DFT results

α-SnS in Pnma, -1.2% biaxial strain in the (010) plane / vdW-DF-cx (remark: doubtful: it relaxed to a cell whose proportions differ from the given one's by over 8%) / calculated smallest direct gap: 0.631 eV [measured: unstrained SnS (orthorhombic puckered-layer (Pmcn), Pnma): smallest direct gap 1.28 eV (300 K, polarized reflection/transmission)]
AlGa₂N₂As in P3m1, trigonal, fixed Ga₂AlN₂P cell / PBEsol / density of states within about 0.2 eV of the Fermi level: 0.167 states/eV per atom
CaAs₂N₄ in Cc, monoclinic / r2SCAN / mean distance from As to its 4 nearest neighbours: 1.797 Å
ZrSrSi₂O₇ in Cmcm, orthorhombic / SevenNet-l3i5+D3(BJ) (machine-learned potential) / energy of formation: -3.06 eV per atom